DFT results

According to GGA-PBEsol, Lu2SnN [R-3m] (remark: without LO-TO splitting) has a highest-frequency Γ mode without LO–TO splitting of 439 cm⁻¹.
According to GGA-PBEsol, L12 TiPd3 [Pm-3m] (+3% uniaxial strain along [111], other dimensions held) (remark: without LO-TO splitting) has a highest-frequency Γ mode without LO–TO splitting of 219 cm⁻¹.
At the r2SCAN meta-GGA level, MgZrTeO6 [P312] (+2% biaxial strain in the (11-20) plane) (remark: without LO-TO splitting) shows a highest-frequency Γ mode without LO–TO splitting of 668 cm⁻¹.
According to HSE06 hybrid DFT, Pb3SnO6 [R-3] (at 6 GPa) (remark: without LO-TO splitting) has a highest-frequency Γ mode without LO–TO splitting of 743 cm⁻¹.
At the GGA-PBEsol level, InN [F-43m] (at 7.5 GPa) (remark: without LO-TO splitting) shows a highest-frequency Γ mode without LO–TO splitting of 488 cm⁻¹. When InN (F-43m) is measured, the highest zone-centre phonon is 457 cm⁻¹ (film, Raman scattering).
At the PET-MAD-S 1.6 (machine-learned potential) level, SrLaIr [P3m1] (remark: without LO-TO splitting) shows a highest-frequency Γ mode without LO–TO splitting of 136 cm⁻¹.
At the PET-OMat-S (machine-learned potential) level, ordered In0.6Al0.4P0.2Sb0.8 [R3m] (remark: without LO-TO splitting) shows a highest-frequency Γ mode without LO–TO splitting of 402 cm⁻¹.
According to HISS, Co3Si [P63/mmc] ([0001] axis strained uniaxially by +1.2%) (remark: without LO-TO splitting) has a highest-frequency Γ mode without LO–TO splitting of 381 cm⁻¹.
At the DFT-LDA level, LiInTe2 [P-3m1] (+1.5% [11-20] uniaxial strain, lateral dimensions fixed) (remark: without LO-TO splitting) shows a highest-frequency Γ mode without LO–TO splitting of 254 cm⁻¹.
At the optPBE-vdW level, HfSn2S6 [R-3] (at 2 GPa) (remark: without LO-TO splitting) shows a highest-frequency Γ mode without LO–TO splitting of 324 cm⁻¹.
At the GGA-PBEsol level, ScBiS [P4/nmm] (remark: without LO-TO splitting) shows a highest-frequency Γ mode without LO–TO splitting of 310 cm⁻¹.
According to SevenNet-l3i5 (machine-learned potential), SrPd7 [Fm-3m] (remark: without LO-TO splitting) has a highest-frequency Γ mode without LO–TO splitting of 194 cm⁻¹.